We ran r²SCAN+rVV10 on Nb4FeTe4 (space group Ibam) and found that its formation energy is -0.46 eV per atom.
We ran r²SCAN on orthorhombic strontium metaplumbate and found that its formation energy is -1.93 eV per atom. Measurements on it find a formation enthalpy of -1.968 eV/atom (powder, 298.15 K, isoperibol solution calorimetry in 6M HCl).
When AlSi2Bi (space group P1) is calculated with r²SCAN+rVV10, the formation energy is 0.07 eV per atom.
When baria (space group P4/nmm) is calculated with r²SCAN, the formation energy is -2.65 eV per atom. Measurements on BaO (Fm-3m) find a formation enthalpy of -558.2 kJ/mol, or -2.893 eV/atom (298 K).
When Ga5Rh2Co2Li2 (space group Cmcm) is calculated with GGA-PBEsol, the formation energy is -0.44 eV per atom.
When Sn4Ni3Fe (space group P-3m1) is calculated with r²SCAN, the formation energy is -0.10 eV per atom.
We ran r²SCAN on spinel trititanium tetranitride and found that its formation energy is -1.57 eV per atom.
We ran r²SCAN+rVV10 on Mg3Sb2As4 (space group C2/m) and found that its formation energy is -0.29 eV per atom.